Simulation summary

Formula  Space group  Method  Volume per atom [Å³/atom]  expt.
NaLi2C3  Imm2  GGA-PBEsol  14.3  -
FeCoO4  P2/m  PBE+D3(BJ)  10.4  -
MgCd2ZnTe4  No. 8  MACE-MPA-0 (machine-learned potential)  34.4  -
Rb3PtO2  P42/mnm  GGA-PBE  26.4  -
AlInN2  No. 115  r²SCAN+D4  12.7  -
Bi2SeS2  No. 62  PET-OMat-S (machine-learned potential)  27.4  -
BaSnS2  No. 14  PET-OMat-S (machine-learned potential)  31.0  volume = 28.57 Å³/atom (diffraction)
caesium triiodide (CsI3)  No. 62  PET-OMAD-S (machine-learned potential)  46.2  volume = 47.45 Å³/atom (diffraction)
Sn2SiGe3N8  No. 6  PET-OMAD-S (machine-learned potential)  13.4  -
YInN2  No. 123  GGA-PBEsol  13.5  -
Pt4Bi3Sb5  No. 146  GGA-PBE  24.6  -
HfTiO4  Pmma  PET-OMAD-S (machine-learned potential)  12.6  -